At the DFT-PBEsol level, NaAgGa2Se4 [I-4] (remark: doubtful: the cell and its end members may not have kept one structure) shows an energy of mixing from AgGaSe2 and NaGaSe2 in the I-42d structure of 17.98 meV/atom.

According to SG4, BaAg10Zn2 [P-1] has a density of states within about 0.4 eV of the Fermi level of 0.336 states/eV per atom.

At the DFT-r2SCAN level, a TiTaW2(010) slab [Imm2] (9.0 Å film) shows a mean distance to the nearest neighbour of 2.677 Å, a distance between the film's outermost nuclei of 6.707 Å and a shortest distance between two atoms of 2.606 Å.

According to SCAN+rVV10, the neutral Sc vacancy (V_Sc) (site 1 of 2) in MgSc4Cu5 [P4/mmm] (40-atom cell, from the pure elements) (remark: doubtful: it includes the strain energy of another functional's geometry) has a formation energy of 2.8 eV.

At the DFT-PBEsol level, Pt4AuSn [P21/m] shows a lowest optical phonon at the zone centre (negative if imaginary) of 46.07 cm⁻¹.

At the Stillinger-Weber (force field) level, Cd6S5Te [C2] shows a volume of 26 Å³ per atom.

At the r2SCAN0 level, ordered GaP0.4As0.6 [Imm2] shows a calculated band gap of 2.7 eV. Experimentally, GaP0.4As0.6 (alloy, F-43m) has a band gap of 1.91 eV (300 K).

At the DFT (LDA) level, the neutral Zn vacancy (V_Zn) (3-fold site) in MgScZn3 [P21/m] (40-atom cell) shows a density of states within about 0.4 eV of the Fermi level of 0.561 states/eV per atom.

According to DFT-r2SCAN, an Ir dopant on a Ru site (Ir_Ru) in half-Heusler VRuSb (1 in 8) has a substitution energy of -0.2 eV.

At the LMBJ level, a Mg dopant on a Si site (Mg_Si) in orthorhombic SiS2 (1 in 12) shows a net spin moment of the cell of 2 μB and a largest spin moment on one atom of 0.322 μB.

At the DFT-r2SCAN level, La2Cu2O5 [Pbam] shows a volume of 12 Å³ per atom. In experiments on it, the volume is 12.44 Å³/atom (10 K, diffraction).

According to DFT-PBEsol, the neutral O vacancy (V_O) (site 4 of 8) in BiMn7O12 [Cm] (40-atom cell, from the pure elements) has a formation energy of 3.9 eV.

At the optPBE-vdW level, Ag3AuSn4Sb4 [Pc] (remark: doubtful: it includes the strain energy of another functional's geometry) shows a formation energy of 0.1 eV per atom.

According to PET-OMAD-S (machine-learned potential), a MgLaPt4Al2(11-20) slab [R-3m] (4.3 Å film) has a surface energy of 1.3 J/m².

At the r2SCAN+SOC level, an Ag3SeF2(010) slab [Immm] (10.3 Å film) shows a surface energy of 0.3 J/m².

At the DFT-r2SCAN level, ordered Hf2Zr0.5Ti0.5N [C2/m] shows a density of 10.83 g/cm³, a mean distance to the nearest neighbour of 2.170 Å, a mean distance from Ti to its 2 nearest neighbours of 2.074 Å and a mean distance from Zr to its 2 nearest neighbours of 2.248 Å.